## YbC6 in P6_3/mmc, hexagonal
PBE+D4 results
density of states N(E) averaged over approximately EF ± 0.4 eV: 0.199 states/eV per atom

## Sn2GeSi3N8 in Pm, monoclinic
PBEsol results
conduction-band effective mass: 0.33 mₑ

## HfSi2O6 in C222
PBEsol results
remark: doubtful
directional harmonic mean hole mass ⟨1/mh*⟩⁻¹: 1.955 mₑ

## GaAl3N4 in Pm, +1% biaxial strain in the (010) plane
PBEsol results
remark: without LO-TO splitting
highest phonon wavenumber at q = 0 (without LO–TO splitting): 714 cm^-1

## Al4P3As in Amm2, orthorhombic, on the lattice of Al4P3Sb
PBE results
mean nearest-neighbour (NN) spacing: 2.448 angstrom
⟨d⟩ from the As site to its 4 NNs: 2.502 angstrom

## InBSb2 in P-4m2, tetragonal, +1% biaxial strain in the (100) plane
PBEsol results
density of states N(E) averaged over approximately EF ± 0.2 eV: 0.150 states/eV per atom
mean carrier speed at the Fermi energy: 4.475 10⁵ m/s
strain energy: 1.566 meV/atom
avg. in-plane stress (+ = tension): 0.913 GPa

## HfNb4N5 in I4/mmm, tetragonal
MACE-MPA-0 (machine-learned potential) results
elastic constant C44: 60.46 GPa

## GeSi3 in P3m1, trigonal, -2% biaxial strain in the (10-10) plane
PET-OMat-S (machine-learned potential) results
remark: without LO-TO splitting
highest phonon wavenumber at q = 0 (without LO–TO splitting): 497 cm^-1
experiment: Si0.75Ge0.25 (diamond-type random alloy, Fd-3m): highest zone-centre phonon = 502 cm⁻¹ (film, 300 K, Raman scattering)

## SiGe in Pmma, orthorhombic, +3.6% shear strain between [010] and [100]
GW (G0W0 from PBE) results
calculated electronic band gap: 0.61 eV
experiment: Si0.5Ge0.5 (alloy, amorphous): optical gap = 1.43 eV (film, hydrogenated a-Si,Ge:H, about 50 at.% Ge, magnetron sputtered, Tauc plot)

## Pd6Ge2Si in P-6
SCAN results
cell volume per atom: 14.6 Å³ per atom

## CdMgTe2 in P3m1
PBEsol+D3 results
remark: without LO-TO splitting
highest phonon wavenumber at q = 0 (without LO–TO splitting): 265 cm^-1

## TiMoC in P3m1, trigonal, +2.4% biaxial strain in the (10-10) plane
PBE results
remark: doubtful: the cells may differ in a second way, such as a distortion that only some of them made, so their differences needn't come from the stated change
density of states N(E) averaged over approximately EF ± 0.2 eV: 0.498 states/eV per atom
mean carrier speed at the Fermi energy: 2.720 10⁵ m/s
strain energy: 9.995 meV/atom
avg. in-plane stress (+ = tension): 7.336 GPa

## Cu2InGaO4 in P-3m1
r2SCAN results
remark: doubtful
directional harmonic mean hole mass ⟨1/mh*⟩⁻¹: 3.085 mₑ

## ZrTiO4 (zirconium titanate) in Cmmm, orthorhombic, -0.8% biaxial strain in the (100) plane
PBEsol results
cell volume per atom: 11.4 Å³ per atom

## stannite-type Cu2ZnGeTe4
LDA results
cell volume per atom: 25.6 Å³ per atom

## Ga7AlP8 in P-4m2, tetragonal, +1.2% biaxial strain in the (001) plane
HSE06@PBE results
calculated electronic band gap: 2.02 eV

## Mn2SSe in P4mm, +1.5% biaxial strain in the (001) plane
PBE+rVV10L results
largest atomic spin magnetic moment: 3.693 μ_B

## matlockite (PbFCl) in P4/nmm, tetragonal
PBE results
lowest optical-branch frequency at the BZ center (negative for an imaginary mode): 46.82 cm^-1

## Cr4GaAlC2 in P-6m2, hexagonal, +1% biaxial strain in the (0001) plane, other dimensions held
PBE results
mean nearest-neighbour (NN) spacing: 2.147 angstrom
shortest bond length from Al to its first coordination sphere: 2.689 angstrom
maximum distance from Al to its first-shell neighbors: 2.881 angstrom

## TiNbN2 in P2/m, monoclinic, +1.6% biaxial strain in the (001) plane, other dimensions held
PBEsol results
density of states N(E) averaged over approximately EF ± 0.4 eV: 0.436 states/eV per atom

## Sr4MgZr3O10 in I-4m2, tetragonal, on the lattice of Sr4MgTi3O10
PBEsol results
mean nearest-neighbour (NN) spacing: 2.096 angstrom
mean radius of the first coordination shell around the zirconium site: 2.028 angstrom

## TlPbI3 (thallium lead iodide) in Pm-3m, cubic
PBE results
directional harmonic mean hole mass ⟨1/mh*⟩⁻¹: 0.141 mₑ

## TaW3O8 in Pmmm, -2.25% biaxial strain in the (100) plane
PBE results
maximum distance from W to its first-shell neighbors: 2.049 angstrom
strain component in the direction normal to (100): 2.074 %

## Li2SnPbI6 in P4/mmm
PBEsol results
directional harmonic mean hole mass ⟨1/mh*⟩⁻¹: 0.050 mₑ